DFT results

ScHf5N5 (space group C2/m) | DFT-r2SCAN | volume: 12.6 Å³ per atom
Cs2LiO4Ta (space group Cmc21) | r2SCANh | calculated band gap: 5.63 eV
AlSb (aluminium antimonide) (space group P63mc), temperature: 300 | r2SCAN+rVV10 | lattice thermal conductivity in its best direction at 300 K by the Boltzmann equation in r2SCAN: 46.47 W/(m K) | mean lattice thermal conductivity with one isotope of each element at 300 K by the Boltzmann equation in r2SCAN: 46.00 W/(m K) | share of the heat-carrying phonons' scattering that is by four-phonon collisions at 300 K by the Boltzmann equation in r2SCAN: 20.8 % | free path beyond which half of the heat is carried at 300 K by the Boltzmann equation in r2SCAN: 331.7 nm | lattice thermal conductivity along a at 300 K by the Boltzmann equation in r2SCAN: 46.47 W/(m K) | lattice thermal conductivity along b at 300 K by the Boltzmann equation in r2SCAN: 46.47 W/(m K) [lab value: AlSb (F-43m): thermal conductivity 57 W/(m K) (300 K, handbook value)]
AcBiO4 (space group Cmc21) | DFT-r2SCAN | calculated Kane energy of the transition across the least direct gap: 0.71 eV
MgPtBi (space group F-43m) | r2SCAN+rVV10 | density: 10.66 g/cm³ | energy above competing phases: 12 meV/atom | cohesive energy: 4.07 eV/atom | states at Fermi level: 0.37 per eV per atom
D019 Ir3W, spin-orbit: if heavy | Ziman's formula (on r2SCAN's electron-phonon coupling, with PBEsol's spin-orbit correction) | rise of the phonon-limited resistivity with temperature at 300 K in r2SCAN, with any correction for spin-orbit coupling: 0.363 % per K
C2HfSc (space group R-3m) | G₀W₀@r2SCAN | lifetime of electrons at 2 eV by G0W0: 8.3 fs | inelastic mean free path of electrons at 2 eV by G0W0: 7.6 nm | inelastic mean free path of electrons at 5 eV by G0W0: 2.1 nm | lifetime of holes at 2 eV by G0W0: 2.4 fs | inelastic mean free path of holes at 2 eV by G0W0: 0.6 nm
MgS3Te (space group P63) | DFT-HSE06 | calculated band gap: 2.94 eV
Al4FeO8Zn (space group F-43m) | r2SCAN+U | net moment: 0.00 μB per atom
BeLiSb (space group R3m) | HSE06 with spin-orbit coupling where it matters | mean electron mass: 0.38 electron masses
BaGe2Te5 (space group Fd-3m) | r2SCAN+rVV10 | shear modulus: 12 GPa | Young's modulus: 30 GPa
Ni4V2O9 (space group P-3c1), (0001) surface | r2SCAN+U | surface energy: 1.15 J/m²